{"formula": "ordered Sb2Se1.5Te0.25S1.25", "case": "sheet", "xc": "HSE06", "ionization potential [eV]": 5.35}
{"formula": "CaFCl(11-20) slab", "sg": "P6_3/mmc", "case": "3.9 Å film", "xc": "PBE", "ionization potential [eV]": 8.06}
{"formula": "Bi3Sb3Se4Te5", "sg": "Cm", "case": "sheet, 2 layers", "xc": "optB88-vdW", "remark": "doubtful", "ionization potential [eV]": 5.06}
{"formula": "InAl2P2As", "sg": "Imm2", "case": "(100) surface, 8.0 Å film", "xc": "HSE06@PBE", "ionization potential [eV]": 5.87}
{"formula": "Janus SnSSe", "sg": "P3m1", "case": "sheet, 3 layers", "xc": "PBE+D3(BJ)", "remark": "doubtful", "ionization potential [eV]": 5.65}
{"formula": "ordered Ga0.8Al0.2As(100) slab", "sg": "I-4", "case": "13.6 Å film", "xc": "PBEsol", "ionization potential [eV]": 4.37}
{"formula": "ordered Si0.5Ge0.25Sn0.25(11-20) slab", "sg": "R3m", "case": "4.1 Å film, hydrogen-capped", "xc": "PBEsol", "ionization potential [eV]": 4.99}
{"formula": "ordered Hf0.5Zr0.5O2(001) slab", "sg": "P2_1", "case": "15.9 Å film", "xc": "HSE06@PBE", "ionization potential [eV]": 5.55}
{"formula": "rhombohedral NbNaO3(11-20) slab", "sg": "R3c", "case": "5.4 Å film", "xc": "LDA", "ionization potential [eV]": 5.96}
{"formula": "β-Ge3N4(0001) slab", "sg": "P6_3/m", "case": "4.6 Å film", "xc": "r2SCAN", "ionization potential [eV]": 6.31}
{"formula": "ordered Sb2Se1.5S1.5", "case": "sheet", "xc": "PBEsol", "remark": "doubtful", "ionization potential [eV]": 5.80}
{"formula": "Si-I(001) slab", "case": "9.6 Å film, hydrogen-capped", "xc": "optB86b-vdW", "ionization potential [eV]": 5.24}
{"formula": "GeSSe", "case": "sheet", "xc": "PBE+D3(BJ)", "remark": "doubtful", "ionization potential [eV]": 5.79}
{"formula": "Sn2Ge4Se3Te3(010) slab", "sg": "Cm", "case": "12.5 Å film", "xc": "rev-vdW-DF2", "ionization potential [eV]": 4.73}
{"formula": "AlGaO3(0001) slab", "sg": "R-3", "case": "17.7 Å film", "xc": "PW91", "ionization potential [eV]": 6.66}
{"formula": "ordered Sc0.5Ga0.5N(11-20) slab", "sg": "P3m1", "case": "10.2 Å film", "xc": "HSE06", "ionization potential [eV]": 4.99}
{"formula": "ordered Cd0.5Hg0.5Te(11-20) slab", "sg": "R3m", "case": "4.6 Å film", "xc": "PBEsol", "ionization potential [eV]": 5.18}
{"formula": "ordered Hf0.5Zr0.5S1.5Se0.5", "sg": "Cm", "case": "sheet, 2 layers", "xc": "HSE06@PBE", "ionization potential [eV]": 6.47}
{"formula": "AlScY2O6", "case": "(11-20) film, about 8 Å thick, with Se for the outermost O", "xc": "optB88-vdW", "ionization potential [eV]": 6.90}
{"formula": "GaAlAs2", "sg": "Pmn21", "case": "(100) surface, 10.1 Å film", "xc": "PBE", "ionization potential [eV]": 5.13}
{"formula": "AlGaInP3(110) slab", "sg": "C222_1", "case": "5.3 Å film", "xc": "HSE06@PBE", "ionization potential [eV]": 4.97}
{"formula": "ordered Sc0.5Al0.5N(10-10) slab", "sg": "R-3m", "case": "4.4 Å film", "xc": "PBEsol", "ionization potential [eV]": 3.53}
{"formula": "orthorhombic SnSe", "sg": "Pnma", "case": "sheet, 2 layers", "experiment": "SnSe (orthorhombic (GeS-type, Pnma)): ionisation energy = 4.92 eV ((100) face, XPS secondary cut-off)", "xc": "rev-vdW-DF2", "ionization potential [eV]": 4.53}
{"formula": "Bi2Te3", "sg": "R-3m", "case": "sheet, 1 layer", "experiment": "Bi2Te3 (R-3m): ionisation energy = 5.3 eV (photoemission threshold)", "xc": "PBE+D3(BJ)", "ionization potential [eV]": 5.35}
{"formula": "Ge2BiSbTe5(010) slab", "sg": "Cm", "case": "6.2 Å film", "xc": "HSE06", "remark": "doubtful: differences from other cells or methods may come from unequal k-meshes, smearings or other settings", "ionization potential [eV]": 4.87}
{"formula": "B1 MgS(001) slab", "case": "12.9 Å film", "xc": "r2SCAN", "ionization potential [eV]": 5.74}
{"formula": "CaH2O2", "sg": "P-3m1", "case": "sheet, 1 layer", "xc": "HSE06@PBE", "ionization potential [eV]": 6.34}
{"formula": "B1 AgCl(001) slab", "case": "14.0 Å film", "experiment": "AgCl (Fm-3m): ionisation energy = 6 eV (photoemission threshold)", "xc": "PBE", "ionization potential [eV]": 5.51}
{"formula": "ordered Sn0.5Ge0.5S0.5Te0.5(010) slab", "sg": "Cm", "case": "4.2 Å film", "xc": "PBE", "ionization potential [eV]": 4.86}
{"formula": "ordered InSe0.5S0.5", "sg": "P3m1", "case": "sheet, 2 layers", "xc": "r2SCAN+D3(BJ)", "ionization potential [eV]": 6.08}
{"formula": "scheelite-type ReAgO4(001) slab", "case": "8.7 Å film", "xc": "PBEsol", "ionization potential [eV]": 7.13}
{"formula": "W2MoTe6", "case": "sheet", "xc": "RPBE", "ionization potential [eV]": 4.64}